{"formula": "CdTeMoO6", "sg": "P-42_1m", "case": "(001) biaxial strain, ε = +1%", "xc": "PBE+D3(BJ)", "a-axis lattice constant [Å]": 5.351, "cell length c [Å]": 9.018, "D_calc [g/cm^3]": 5.556, "mean distance to the closest neighbouring atom [Å]": 1.876, "shortest bond length from Mo to its first coordination sphere [Å]": 1.723, "longest Mo–neighbour distance in the first coordination sphere [Å]": 1.873, "observed": "unstrained CdTeMoO6 (tetragonal, P-421m): a = 5.284 Å, density 5.59 g/cm³ (directly measured density)"}
{"formula": "ordered WS0.5Se1.5", "sg": "P3m1", "case": "(0001)-plane biaxial strain: -3.6%, cell clamped out of plane", "xc": "rev-vdW-DF2", "conduction-band effective mass [m_e]": 0.39}
{"formula": "VSi2", "sg": "I4/mmm", "xc": "SevenNet-0 (machine-learned potential)", "minimum optical phonon frequency ω_min at the Γ point (imaginary modes negative) [1/cm]": 187.8}
{"formula": "Si4GeSn3", "sg": "Cmm2", "xc": "PET-OMAD-S (machine-learned potential)", "remark": "without LO-TO splitting", "maximum zone-center phonon frequency (no LO-TO splitting) [1/cm]": 430}
{"formula": "cubic antiperovskite Na3OCl", "xc": "HSE06@PBE", "theoretical minimum direct energy gap [eV]": 3.558}
{"formula": "cinnabar-phase HgSe", "sg": "P3_121", "xc": "PBE", "atomic volume [Å3/atom]": 23.7, "observed": "HgSe (F-43m): volume 28.15 Å³/atom (diffraction)"}
{"formula": "ordered Hg0.5Zn0.5Se", "sg": "P3m1", "case": "P3m1 ordered phase, 38% dissimilar pairs", "xc": "PET-MAD-S 1.6 (machine-learned potential)", "compression modulus [GPa]": 52}
{"formula": "Mg2GeSiO6", "sg": "R3", "xc": "PBEsol", "formation energy [eV atom⁻¹]": -2.54}
{"formula": "Cu2HfVO4", "sg": "P4/mmm", "xc": "PBEsol", "a-axis lattice constant [Å]": 4.325, "cell length c [Å]": 4.282, "D_calc [g/cm^3]": 8.717, "mean distance to the closest neighbouring atom [Å]": 2.141, "shortest bond length from V to its first coordination sphere [Å]": 2.141, "longest V–neighbour distance in the first coordination sphere [Å]": 2.163}
{"formula": "LiNbMoO6", "sg": "R3", "xc": "PBE", "atomic volume [Å3/atom]": 12.3}
{"formula": "CdSnO2", "sg": "P4mm", "case": "at 3 GPa", "xc": "HSE06@PBE", "theoretical energy gap [eV]": 0.79}
{"formula": "BN", "sg": "P-6m2", "case": "(0001) biaxial strain, ε = +2%", "xc": "GLLB-SC", "theoretical energy gap [eV]": 7.13, "observed": "unstrained BN (P-6m2): optical gap 6.04 eV (deep-UV cryogenic micro-photoluminescence of the exciton)"}
{"formula": "PtCuAl5", "sg": "Cm", "xc": "PBEsol", "near-Fermi-level density of states (DOS, window half-width ≈ 0.2 eV) [states/eV per atom]": 0.340}
{"formula": "NiAs-type CrTe", "case": "(0001) biaxial strain, ε = -1%", "xc": "BLYP", "theoretical energy gap [eV]": 0.00, "observed": "unstrained CrTe (B8_1 (NiAs type), P63/mmc): band gap 0 eV (metallic, no gap)"}
{"formula": "MnFe2Ni", "sg": "P3m1", "xc": "MEAM (force field)", "atomic volume [Å3/atom]": 11.7}
{"formula": "In3Al2BAs6", "sg": "Cm", "xc": "SevenNet-0 (machine-learned potential)", "minimum optical phonon frequency ω_min at the Γ point (imaginary modes negative) [1/cm]": 36.09}
{"formula": "ordered Hf0.2Zr0.8N", "sg": "I4/m", "case": "-1% strain applied along the [001] axis", "xc": "PBE", "near-Fermi-level density of states (DOS, window half-width ≈ 0.2 eV) [states/eV per atom]": 0.314}
{"formula": "14H-SiC", "case": "(10-10)-plane biaxial strain: +3%, cell clamped out of plane", "xc": "HSE06@PBE", "theoretical minimum direct energy gap [eV]": 3.901, "observed": "unstrained SiC (3C, F-43m): smallest direct gap 6.0 eV (298 K)"}
{"formula": "kesterite Cu2ZnSnSe4", "case": "(001)-plane biaxial strain: -2.25%, cell clamped out of plane", "xc": "PBEsol", "remark": "doubtful", "average in-plane stress (tensile positive) [GPa]": -3.768}
{"formula": "ordered Cd0.5Zn0.5O", "sg": "P-4m2", "xc": "PW91", "atomic volume [Å3/atom]": 14.5}
{"formula": "aurostibite (AuSb2)", "xc": "MACE-MPA-0 (machine-learned potential)", "minimum optical phonon frequency ω_min at the Γ point (imaginary modes negative) [1/cm]": 41.90}
{"formula": "ordered Sc0.5Al0.5N", "sg": "P4/mmm", "case": "(100)-plane biaxial strain: +3%, cell clamped out of plane", "xc": "PBE", "remark": "doubtful", "orientationally averaged electronic relative permittivity εr,∞": 9.277, "mean long-wavelength refractive index": 3.046}
{"formula": "Co4GeSi3", "sg": "R3", "case": "at 2.5 GPa", "xc": "PBE", "a-axis lattice constant [Å]": 6.297, "cell length c [Å]": 7.772, "D_calc [g/cm^3]": 7.328, "mean distance to the closest neighbouring atom [Å]": 2.325, "shortest bond length from Ge to its first coordination sphere [Å]": 2.363, "longest Ge–neighbour distance in the first coordination sphere [Å]": 2.776}
{"formula": "CuBi2O6", "sg": "P42/mnm", "xc": "SevenNet-l3i5 (machine-learned potential)", "atomic volume [Å3/atom]": 13.5}